Simulation summary

HSE06 hybrid DFT run on tetragonal AuIn₅ (P4/mmm) (remark: without LO-TO splitting) finished: highest Γ-point phonon frequency = 108 cm⁻¹
DFT-LDA run on orthorhombic Pb₃Sn₂Se₂Te₃ (Imm2) (remark: doubtful: the gap is so narrow that the bands may be crossed or inverted) finished: calculated minimum direct band gap = 0.042 eV
DFT-LDA run on trigonal NbReSeTe₃ (P3m1) (remark: doubtful: a missing or small moment may come from starting with too little spin, or none) finished: net magnetization = 0.00 Bohr magnetons per atom
HSE06 hybrid DFT run on orthorhombic V₂BC (Amm2) finished: volume = 8.4 Å³/atom
r2SCAN meta-GGA run on tetragonal Ti₄IrAu (P4/mmm) finished: electron-phonon resistivity at 300 K = 48.3 μΩ·cm
GGA-PBEsol run on TaRh (P21/m) finished: lowest optical phonon frequency at Γ (imaginary shown as negative) = 76.01 cm⁻¹, λ = 0.524, electron MFP at room temperature = 5.611 nm
DFT-LDA run on tetragonal SrSiP (P4/nmm) (remark: doubtful: it includes the strain energy of another functional's geometry) finished: formation energy from the elements = -0.60 eV per atom
DFT-LDA run on tetragonal InAsO₄ (I4₁/a) (remark: doubtful) finished: hole conductivity effective mass (directional harmonic mean) = 2.691 mₑ
r²SCAN+rVV10 run on rhombohedral ordered Mg₀.₂Cd₀.₈Te (R3m), uniaxial strain ε = +2.25% along [11̄00] finished: volume = 34.6 Å³/atom
rev-vdW-DF2 run on monoclinic Ga₃BNSb₃ (Cm) (remark: doubtful: it includes the strain energy of another functional's geometry) finished: formation energy from the elements = 0.14 eV per atom
r2SCAN meta-GGA run on hexagonal LaCoZn (P6̄m2) (remark: doubtful: a missing or small moment may come from starting with too little spin, or none) finished: volume = 20.6 Å³/atom
DFT-LDA run on tetragonal CuMgZnAlS₄ (I4̄) finished: hole conductivity effective mass (directional harmonic mean) = 0.727 mₑ
HSE06 hybrid DFT run on rhombohedral Y₂PtAl₃ (R3̄m) (remark: doubtful: it includes the strain energy of another functional's geometry) finished: formation energy from the elements = -0.90 eV per atom
r²SCAN-L run on monoclinic HfSnGe₂O₈ (C2/m) finished: volume = 10.9 Å³/atom
AM05 run on orthorhombic In₂Ga₃P₃S₃ (Pmm2) finished: calculated minimum direct band gap = 1.125 eV
HSE06 hybrid DFT run on InGaAlBP4 (I-4) finished: calculated minimum direct band gap = 1.799 eV
SevenNet-l3i5 (machine-learned potential) run on tetragonal Ba₂IrZnN (P4/mmm) (remark: without LO-TO splitting) finished: highest Γ-point phonon frequency = 587 cm⁻¹
PET-OMAD-S (machine-learned potential) run on Si5C3Ge2 (I-4m2) finished: formation energy from the elements = 0.15 eV per atom
r²SCAN+rVV10 run on tetragonal Rb₂GeF₄Br₂ (I4/mmm), +2.25% (100) biaxial strain, out-of-plane dimension fixed finished: E_strained − E_unstrained = 3.257 meV per atom, average in-plane stress (tensile positive) = 0.895 GPa
DFT-LDA run on L12 AuCu3 (Pm-3m) finished: formation energy from the elements = -0.05 eV per atom [observed: formation enthalpy = -29 kJ/mol (320 K)]
r2SCAN meta-GGA run on Ba2AuAs (R-3m) finished: me* = 0.31 mₑ
HSE06 hybrid DFT run on tetragonal BaSrNi₂Si₂ (P4mm) finished: elastic constant C33 = 31.94 GPa, elastic constant C44 = 11.71 GPa, Hill-averaged Poisson ratio = 0.260, longitudinal wave velocity of the polycrystalline aggregate = 3.444 km s⁻¹, polycrystalline shear wave velocity = 1.962 km s⁻¹, elastic Debye temperature θD = 221.8 K
r2SCAN meta-GGA run on Hf2GaN (R3m), at 2.5 GPa finished: electron-phonon resistivity at 300 K = 22.5 μΩ·cm
PET-OMAD-S (machine-learned potential) run on YScAu2Ga2 (P-3m1) finished: modulus of rigidity (Hill average) = 48.74 GPa, Young's modulus (Voigt–Reuss–Hill average) = 125.5 GPa, elastic constant C11 = 209.5 GPa, elastic constant C12 = 92.77 GPa, elastic constant C13 = 55.83 GPa, elastic constant C33 = 114.8 GPa